* InMg4AgLa (P4/mmm, No. 123): hybrid DFT (HSE06) computed bandgap 0.00 eV
* Y4Te3S4 (C2/m, No. 12), +3.6% shear strain between [100] and [010]: HISS computed bandgap 2.39 eV
* GaAlAsSb (P3m1), at 4 GPa: DFT (PBEsol) computed bandgap 0.41 eV
* RuZr2Ta2 (I4/mmm, No. 139), on the lattice of Ta2Nb2Ru: BLYP computed bandgap 0.00 eV
* MgTe (Fm-3m), +4.5% biaxial strain in the (111) plane, other dimensions held: DFT (r2SCAN) computed bandgap 0.63 eV; vs measured: unstrained MgTe (phase not stated): band gap = 3.49 eV
* IrNb (P4/mmm, No. 123), +0.8% biaxial strain in the (110) plane: DFT (PBEsol) computed bandgap 0.00 eV; vs measured: unstrained IrNb (phase not stated): band gap = 0 eV (a metal, no gap)
* NbHfSi2C4 (P3m1, No. 156): vdW-DF-cx computed bandgap 0.00 eV
* ZnMgSSe (R3m, No. 160), at 0.5 GPa: mBJ computed bandgap 3.10 eV
* CuPt-ordered In0.5Al0.5P: DFT (PBEsol) computed bandgap 1.27 eV; vs measured: In0.5Al0.5P (alloy, F-43m): smallest direct gap = 2.69 eV (film, 5 K)
* GaInB2N4 (R3m, No. 160): HISS computed bandgap 2.61 eV
* PdCa2O4 (Cmmm, No. 65): hybrid DFT (HSE06) computed bandgap 2.82 eV
* SrNaSb (F-43m, No. 216): MS2 computed bandgap 1.91 eV